DFT results

crystal	space group	theory	volume [Å³/atom]	lab value
AgSeO3	Pnma, #62	r²SCAN	13.8	-
palmierite-type potassium strontium sulfate	-	r2SCAN+rVV10	13.4	-
Mn2SiON2	Cmc2_1, #36	r2SCAN+rVV10	11.4	-
(C2H4O)2(Cl2)	P-1	r2SCAN+D4	11.9	-
Ta3WC4	Pm-3m, #221	r²SCAN	10.9	-
dithallium tritelluride	Cc, #9	r²SCAN	36.6	volume = 32.91 Å³/atom (diffraction)
Ta3S4	P-3m1, #164	r2SCAN+rVV10	16.9	-
MgBe2H6	I4/mcm, #140	r²SCAN	7.7	-